Computed values

PBE predicts that Te-I has an elastic stiffness coefficient c33 of 65.12 GPa, an elastic stiffness coefficient c44 of 31.03 GPa, a ν (Hill average) of 0.190, a longitudinal sound velocity vl (polycrystalline) of 2.580 km/s, a polycrystalline shear wave velocity of 1.596 km/s and a Debye temperature from elastic constants of 160.7 K. In experiments on it, the C33 is 72.2 GPa (trigonal, adiabatic), the C44 is 31.4 GPa (trigonal, adiabatic), the Poisson's ratio is 0.33 (hexagonal), the longitudinal speed of sound is 2610 m/s, the transverse speed of sound is 1.41 km/s (polycrystal, 98% dense, ultrasonic pulse-echo) and the Debye temperature is 153 K (low temperature limit).
r²SCAN+D3(BJ) gives HfSSe [P-3m1] an elastic stiffness coefficient c33 of 37.62 GPa, an elastic stiffness coefficient c44 of 10.39 GPa and a ν (Hill average) of 0.217.
PBE+D3(BJ) gives CdI2-type MgI2 [P-3m1] an elastic stiffness coefficient c33 of 21.97 GPa, an elastic stiffness coefficient c44 of 5.76 GPa and a ν (Hill average) of 0.250.
GFN1-xTB (tight binding) gives SnGeC8 [R3m] an elastic stiffness coefficient c33 of 526.0 GPa, an elastic stiffness coefficient c44 of 58.66 GPa, a ν (Hill average) of 0.318, a longitudinal sound velocity vl (polycrystalline) of 8.747 km/s, a polycrystalline shear wave velocity of 4.517 km/s and a Debye temperature from elastic constants of 741.5 K.
PBE gives SiSn [P-3m1] an elastic stiffness coefficient c33 of 108.9 GPa and an elastic stiffness coefficient c44 of 22.53 GPa.
PBEsol predicts that lithium magnesium aluminum fluoride (LiMgAlF6) [P312] has an elastic stiffness coefficient c33 of 147.4 GPa, an elastic stiffness coefficient c44 of 63.80 GPa, a ν (Hill average) of 0.247, a longitudinal sound velocity vl (polycrystalline) of 7.146 km/s, a polycrystalline shear wave velocity of 4.144 km/s and a Debye temperature from elastic constants of 638.9 K.
PBEsol predicts that Mg6TeSO12 [R-3] has an elastic stiffness coefficient c33 of 223.8 GPa, an elastic stiffness coefficient c44 of 78.90 GPa, a ν (Hill average) of 0.275, a longitudinal sound velocity vl (polycrystalline) of 7.711 km/s, a polycrystalline shear wave velocity of 4.294 km/s and a Debye temperature from elastic constants of 653.0 K.
PBE predicts that ZrGeO4 [I-4m2] has an elastic stiffness coefficient c33 of 231.1 GPa, an elastic stiffness coefficient c44 of 38.18 GPa, a ν (Hill average) of 0.356, a longitudinal sound velocity vl (polycrystalline) of 6.848 km/s, a polycrystalline shear wave velocity of 3.241 km/s and a Debye temperature from elastic constants of 461.9 K.
r2SCAN predicts that 2H-CuScO2 [P63/mmc] has an elastic stiffness coefficient c33 of 394.3 GPa, an elastic stiffness coefficient c44 of 20.77 GPa, a ν (Hill average) of 0.352, a longitudinal sound velocity vl (polycrystalline) of 6.854 km/s, a polycrystalline shear wave velocity of 3.275 km/s and a Debye temperature from elastic constants of 469.9 K.
PBE gives magnesium tin nitride (MgSnN2) [P3m1] (lattice fixed to that of MgGeN2) an elastic stiffness coefficient c33 of 318.0 GPa, an elastic stiffness coefficient c44 of 29.45 GPa, a ν (Hill average) of 0.398, a longitudinal sound velocity vl (polycrystalline) of 7.031 km/s, a polycrystalline shear wave velocity of 2.898 km/s and a Debye temperature from elastic constants of 422.9 K.
LDA gives Al2NP [P-4m2] an elastic stiffness coefficient c33 of 166.5 GPa, an elastic stiffness coefficient c44 of 87.04 GPa, a ν (Hill average) of 0.297, a HV (empirical estimate) of 9.203 GPa, a longitudinal sound velocity vl (polycrystalline) of 8.627 km/s and a polycrystalline shear wave velocity of 4.639 km/s.
LDA gives wurtzite ZnTe an elastic stiffness coefficient c33 of 108.4 GPa, an elastic stiffness coefficient c44 of 20.68 GPa, a ν (Hill average) of 0.299, a longitudinal sound velocity vl (polycrystalline) of 3.877 km/s, a polycrystalline shear wave velocity of 2.076 km/s and a Debye temperature from elastic constants of 229.8 K. Measurements on ZnTe (F-43m) find a Poisson's ratio of 0.3, a longitudinal speed of sound of 3.8 km/s (298 K) and a Debye temperature of 223 K.
PBE+D3(BJ) predicts that ReSeTe [P-3m1] has an elastic stiffness coefficient c33 of 65.94 GPa, an elastic stiffness coefficient c44 of 15.37 GPa and a ν (Hill average) of 0.283.
PBEsol gives hafnium zirconium sulfide (HfZrS4) [I-4m2] an elastic stiffness coefficient c33 of 46.56 GPa and an elastic stiffness coefficient c44 of 11.15 GPa.
PBE gives barium zirconium niobium oxide (Ba2ZrNbO6) [P4/mmm] an elastic stiffness coefficient c33 of 295.6 GPa and an elastic stiffness coefficient c44 of 79.83 GPa.
PBE gives cadmium zinc sulfide (CdZn3S4) [P3m1] an elastic stiffness coefficient c33 of 113.8 GPa and an elastic stiffness coefficient c44 of 19.98 GPa.
PBE gives potassium lanthanum hafnium oxide (KLaHf2O6) [P4/mmm] an elastic stiffness coefficient c33 of 339.4 GPa, an elastic stiffness coefficient c44 of 73.80 GPa, a ν (Hill average) of 0.265, a longitudinal sound velocity vl (polycrystalline) of 6.170 km/s, a polycrystalline shear wave velocity of 3.490 km/s and a Debye temperature from elastic constants of 477.9 K.
PBEsol gives magnesium lead nitride (MgPbN2) [R-3m] an elastic stiffness coefficient c33 of 273.5 GPa, an elastic stiffness coefficient c44 of 79.96 GPa, a ν (Hill average) of 0.227, a longitudinal sound velocity vl (polycrystalline) of 5.524 km/s, a polycrystalline shear wave velocity of 3.284 km/s and a Debye temperature from elastic constants of 468.3 K.
PBEsol predicts that PbAs2O6 [P-31m] has an elastic stiffness coefficient c33 of 149.2 GPa, an elastic stiffness coefficient c44 of 45.99 GPa, a ν (Hill average) of 0.297, a longitudinal sound velocity vl (polycrystalline) of 5.564 km/s, a polycrystalline shear wave velocity of 2.991 km/s and a Debye temperature from elastic constants of 425.2 K.
PBEsol gives HfAgSn [P-62m] an elastic stiffness coefficient c33 of 133.6 GPa, an elastic stiffness coefficient c44 of 61.13 GPa, a ν (Hill average) of 0.368, a longitudinal sound velocity vl (polycrystalline) of 3.808 km/s, a polycrystalline shear wave velocity of 1.738 km/s and a Debye temperature from elastic constants of 214.5 K.
PBE+D3 gives defect chalcopyrite CdGa2Se4 an elastic stiffness coefficient c33 of 50.20 GPa, an elastic stiffness coefficient c44 of 27.13 GPa, a ν (Hill average) of 0.283, a longitudinal sound velocity vl (polycrystalline) of 3.474 km/s, a polycrystalline shear wave velocity of 1.911 km/s and a Debye temperature from elastic constants of 213.7 K.
r²SCAN+D3(BJ) predicts that Cd3S2Te [I-4m2] has an elastic stiffness coefficient c33 of 61.63 GPa, an elastic stiffness coefficient c44 of 20.61 GPa, a ν (Hill average) of 0.375, a longitudinal sound velocity vl (polycrystalline) of 3.773 km/s, a polycrystalline shear wave velocity of 1.690 km/s and a Debye temperature from elastic constants of 187.1 K.
PBE+D3(BJ) predicts that ReSSe [P63mc] has an elastic stiffness coefficient c33 of 65.63 GPa and an elastic stiffness coefficient c44 of 19.83 GPa.
PBE gives indium gallium aluminum arsenide (In2GaAl3As6) [P3m1] an elastic stiffness coefficient c33 of 126.5 GPa, an elastic stiffness coefficient c44 of 26.98 GPa, a ν (Hill average) of 0.263, a HV (empirical estimate) of 4.982 GPa, a longitudinal sound velocity vl (polycrystalline) of 4.771 km/s and a polycrystalline shear wave velocity of 2.704 km/s.
LAK predicts that wurtzite GaAs [P63mc] has an elastic stiffness coefficient c33 of 158.0 GPa, an elastic stiffness coefficient c44 of 39.29 GPa, a ν (Hill average) of 0.211, a HV (empirical estimate) of 7.124 GPa, a longitudinal sound velocity vl (polycrystalline) of 5.058 km/s and a polycrystalline shear wave velocity of 3.062 km/s. In experiments on GaAs (F-43m), the transverse speed of sound is 3.35 km/s (single crystal, 300 K, piezoelectrically active shear mode). In experiments on GaAs (cubic, F-43m), the longitudinal speed of sound is 5.2 km/s. In experiments on GaAs (sphalerite, F-43m), the Poisson's ratio is 0.29 and the Knoop hardness is 7.5 GPa (single crystal, 25 g load, varies with orientation).
PBE gives GaAlP2 [P3m1] an elastic stiffness coefficient c33 of 171.4 GPa, an elastic stiffness coefficient c44 of 40.00 GPa, a ν (Hill average) of 0.247, a HV (empirical estimate) of 7.297 GPa, a longitudinal sound velocity vl (polycrystalline) of 6.766 km/s and a polycrystalline shear wave velocity of 3.920 km/s.
PBEsol gives gallium aluminum nitride (GaAlN2) [P4/mmm] (lattice fixed to that of ScAlN2) an elastic stiffness coefficient c33 of 199.3 GPa and an elastic stiffness coefficient c44 of 216.8 GPa.
RPBE predicts that KMgBi [P4/nmm] has an elastic stiffness coefficient c33 of 24.46 GPa, an elastic stiffness coefficient c44 of 9.25 GPa, a ν (Hill average) of 0.226, a longitudinal sound velocity vl (polycrystalline) of 2.800 km/s, a polycrystalline shear wave velocity of 1.666 km/s and a Debye temperature from elastic constants of 165.6 K. As measured, it has a Debye temperature of 212 K (single crystal, calorimetric, T^3 term of heat capacity).
PBE predicts that strontium titanium nitride (SrTiN2) [P4/nmm] has an elastic stiffness coefficient c33 of 179.3 GPa, an elastic stiffness coefficient c44 of 53.74 GPa and a ν (Hill average) of 0.315.
rVV10 gives GaBP2 [P-6m2] an elastic stiffness coefficient c33 of 22.11 GPa, an elastic stiffness coefficient c44 of 4.99 GPa and a ν (Hill average) of 0.293.
PBEsol gives anti-Ruddlesden-Popper Ba4Sb2O [I4/mmm] an elastic stiffness coefficient c33 of 65.08 GPa and an elastic stiffness coefficient c44 of 17.98 GPa.
r2SCAN gives Ba8Sb4OH2 [I4/mmm] an elastic stiffness coefficient c33 of 70.95 GPa, an elastic stiffness coefficient c44 of 17.44 GPa, a ν (Hill average) of 0.242, a longitudinal sound velocity vl (polycrystalline) of 3.522 km/s, a polycrystalline shear wave velocity of 2.055 km/s and a Debye temperature from elastic constants of 208.6 K.